Simulation summary

In₄TeSe₂S (space group R3m) / MACE-MPA-0+D3(BJ) (machine-learned potential) / lowest optical phonon at the zone centre (negative if imaginary) 15.39 cm⁻¹
ordered In₀.₇₅Ga₀.₂₅P (space group Pmmm) / RPBE / computed band gap 0.00 eV [experiment: In0.75Ga0.25P (P63mc): band gap 1.6 eV (nanostructure, 10 K, photoluminescence assigned to band-to-band emission)]
Cu2FeH6 (space group Fm-3m) / GGA-PBEsol (remark: without LO-TO splitting) / top optical phonon 1921 cm⁻¹
Mn₆RuPd (space group P-6m2) / GGA-PBEsol / volume 11.3 Å³ per atom